DFT results

DFT-PBE predicts that Fe2SiP (#26) (FM) has a unit-cell edge length a of 2.948 angstrom, a unit-cell parameter b of 5.912 angstrom, a c-axis lattice parameter of 5.275 angstrom, a calculated density of 6.167 g cm⁻³ and a nearest-neighbor distance averaged over all atoms of 2.253 angstrom.
DFT-HSE06 predicts that a sheet of Zr2SnPtSe8 (at the lattice parameters of Zr2SnPtS8) has a theoretical lowest direct bandgap of 0.766 eV.
PET-MAD-S 1.6 (machine-learned potential) predicts that ordered Hf0.5Zr0.5GeO4 (#3) ((100) biaxial strain, ε = -0.5%) has a volume per atom of 12.1 Å3/atom.
DFT-PBEsol predicts that Ag3Cu5O4 (#8) (ε_biax = +3% in the (001) plane, all other strains zero) has a nearest-neighbor distance averaged over all atoms of 1.915 angstrom, a d_min(Ag–first shell) of 2.103 angstrom and a longest Ag bond length in the first coordination shell of 2.206 angstrom.
DFT-PBEsol gives ordered Ge0.5Si0.5O2 (#20) a volume per atom of 14.6 Å3/atom.
DFT-PBEsol predicts that NaLiAs2Se4 (Cm) (-2% uniaxial strain along [010]) (remark: doubtful) has a reciprocal of the direction-averaged inverse hole effective mass of 0.127 mₑ.
DFT (LDA) predicts that NaZn2 (#191) (8 GPa) (remark: doubtful) has a ⟨vF⟩ of 9.788 10⁵ m/s.
DFT-PBE gives trigonal Se (P3121) (remark: doubtful) a volume per atom of 29.6 Å3/atom. In experiments on it, the volume is 27.26 Å³/atom (diffraction).
rev-vdW-DF2 predicts that Zr2SSe3 (P-3m1) (P-3m1 order with 25% unlike pairs) has a volume per atom of 24.6 Å3/atom.
DFT-PBEsol gives Ca2AsCl (P3m1) a total (electronic + ionic) dielectric constant of 9.9.
AM05 predicts that MnFeNi2 (#47) (ε_biax = +2% in the (001) plane, all other strains zero) has a net spin moment of 0.00 μB/atom.
PET-OMat-S (machine-learned potential) predicts that ordered AlP0.75As0.25 (#6) has a ΔEf of -0.59 eV/atom.
DFT-PBEsol gives LaLuAl2O6 (#155) ((0001) biaxial strain, ε = -1.2%) a theoretical lowest direct bandgap of 4.787 eV.
r2SCAN+D3(BJ) predicts that PbZrBr6 (P312) has a calculated density of 4.600 g cm⁻³, a nearest-neighbor distance averaged over all atoms of 2.686 angstrom, a unit-cell edge length a of 7.171 angstrom, a c-axis lattice parameter of 6.305 angstrom and a ⟨d⟩ from the Zr site to its 6 NNs of 2.641 angstrom.
PET-MAD-S 1.6 (machine-learned potential) gives CdHg2SeTe2 (#156) a modulus of rigidity (Hill average) of 10.50 GPa, an E_Hill of 28.99 GPa, a C11 of 61.32 GPa, a C12 of 31.39 GPa, a C13 of 27.29 GPa and a C33 of 68.55 GPa.
DFT-PBEsol predicts that perovskite-type GdRh3B has a volume per atom of 14.4 Å3/atom. When GdRh3B (Pm-3m) is measured, the volume is 14.64 Å³/atom (diffraction).
PW91 predicts that WCo2 (#164) (at the lattice parameters of WMo2) has an electronic DOS in a window of about ±0.2 eV centered on the Fermi energy of 1.514 states/eV per atom, a spin polarization near EF of -43.18 % and a maximum local spin moment of 1.262 μB.
DFT-PBEsol gives rutile germanium dioxide a volume per atom of 9.4 Å3/atom. In the lab, it shows a volume of 9.22 Å³/atom (diffraction).
DFT-PBE gives ordered In0.5Al0.25Ga0.25As (#6) ((010) biaxial strain, ε = +1.5%) a volume per atom of 27.0 Å3/atom.
PET-MAD-S 1.6 (machine-learned potential) gives ordered Sn0.5Si0.5C (#156) a C44 of 98.46 GPa.
DFT-PBE predicts that chalcopyrite copper gallium telluride (#122) (at the lattice parameters of CuAlTe2) has a nearest-neighbor distance averaged over all atoms of 2.615 angstrom and a ⟨d⟩ from the Ga site to its 4 NNs of 2.680 angstrom.
DFT-HSE06 gives ordered MnS0.5Te0.5 (#6) a theoretical band gap Eg of 1.22 eV.
GFN1-xTB (tight binding) gives SnGe3 (P-4m2) (+2% uniaxial strain along [110], other dimensions held) an energy relative to the unstrained structure of 3.227 meV/atom and a σ (uniaxial, tension positive) of 1.923 GPa.
DFT-HSE06 predicts that C3Si (#115) (ε_biax = +2% in the (001) plane, all other strains zero) has a theoretical band gap Eg of 2.51 eV.